Computed values

compound  space group  system  theory  remark  result  experiment
TaRh2  I41/amd  (101) surface, 7.6 Å film  HISS  -  density of states within about 0.2 eV of the Fermi level 0.477 states/eV per atom  -
Zr6PtPd  No. 200  Hf_{Zr}, substituted fraction x = 1/24  r²SCAN+SOC  doubtful: it includes the strain energy of another functional's geometry  substitution energy 0.05 eV  -
Hf6Fe5Co(001) slab  No. 71  13.2 Å thin film  DFT (PBEsol)  -  calculated band gap 0.00 eV  -
Ba2Ag4Bi3Sb  P-4m2  neutral Ag vacancy (site 3 of 3), 30-atom cell, from the pure elements  PET-OMat-S (machine-learned potential)  -  formation energy 0.15 eV  -
Zr2Sn3S5Se5  No. 156  -  r²SCAN+D3(BJ)  -  calculated widest gap near the Fermi level 0.733 eV; calculated gap between filled and empty levels 0.733 eV  -
GaSe  -  sheet  DFT (PBEsol)  -  electron affinity 3.78 eV  -
ZrPtGe  Pnma  -  DFT (PBEsol)  -  volume 16.8 Å³ per atom  volume 16.91 Å³/atom (295 K, diffraction)
CaSnN2  No. 122  neutral Ca_{i}, 32-atom simulation cell, with respect to the elemental phases  DFT-LDA  doubtful: it includes the strain energy of another functional's geometry  formation energy 1.74 eV  -
ZrPd2Al5  I4/mmm  (100) surface, 8.2 Å film  optB88-vdW  -  work function 4.37 eV  -
HfCoAl(10-10) slab  No. 189  11.8 Å thin film  DFT (PBEsol)  -  density of states within about 0.2 eV of the Fermi level 0.843 states/eV per atom  -
SbAsTe3  No. 62  nanosheet, 2-layer slab  r²SCAN+D3(BJ)  -  calculated smallest direct gap 0.971 eV  -
Bi2Te3  -  neutral V_{Bi} (6-fold site) in a sheet, bismuth-rich, 30 atoms/cell  MS1  doubtful: it includes the strain energy of another functional's geometry  formation energy 1.98 eV  -
Ru4IrCo9  No. 156  Mn_{Co} (site 2 of 9), dopant: Mn, 2.78%  DFT (PBEsol)  -  lattice constant a 2.595 Å; lattice constant c 28.06 Å; mean distance from the doped site to its 12 nearest neighbours 2.519 Å; change in volume per atom 0.075 %  -
double perovskite MgLa2GeO6  -  Nb_{Ge}, substituted fraction x = 1/4  r2SCAN meta-GGA  -  substitution energy -1.87 eV  -
ordered CdSe0.75Te0.25  No. 160  -  PET-OMat-S (machine-learned potential)  -  volume 31.4 Å³ per atom  -
Sc3TaNb2C6  No. 12  neutral V_{C} (site 2 of 2), 36-atom simulation cell  DFT (PBEsol)  -  density of states within about 0.4 eV of the Fermi level 0.225 states/eV per atom  -
LaPd3S4  No. 223  neutral V_{Pd}, 32-atom simulation cell, with respect to the elemental phases  DFT (PBEsol)  -  formation energy 0.89 eV  -
MnPt4Ni5  No. 83  neutral V_{Ni} (next to 4 Ni and 8 Pt), 30-atom simulation cell  PBEsol+DMFT  -  largest lasting moment of a d shell in the paramagnet 3.668 μB; largest instantaneous moment of a d shell 3.809 μB  -
ordered Hg0.4Zn0.6Te(11-20) slab  No. 160  4.4 Å thin film  HSE06 hybrid DFT  -  calculated band gap 2.57 eV  -
YNi4GaAl2  No. 166  neutral Ga_{Ni} (13-fold site), 32-atom simulation cell  N12  doubtful: the average over energy may be far from the value at the Fermi level itself, and can even change the other way  density of states within about 0.4 eV of the Fermi level 0.516 states/eV per atom  -
ZnTiF6(11-20) slab  No. 148  13.3 Å thin film  HISS  -  ionization energy 11.12 eV  -
Na2CdSTe(11-20) slab  No. 156  11.4 Å thin film  DFT (PBEsol)  -  calculated smallest direct gap 1.647 eV  -
Y2Sc2In3N7  No. 160  neutral Sc_{Y} (site 1 of 2), 42-atom simulation cell, with respect to the elemental phases  WC  doubtful: it includes the strain energy of another functional's geometry  formation energy -0.34 eV  -
PtNb2Se6  No. 12  nanosheet, layer number N = 1  rVV10  -  density of states within about 0.2 eV of the Fermi level 0.203 states/eV per atom  -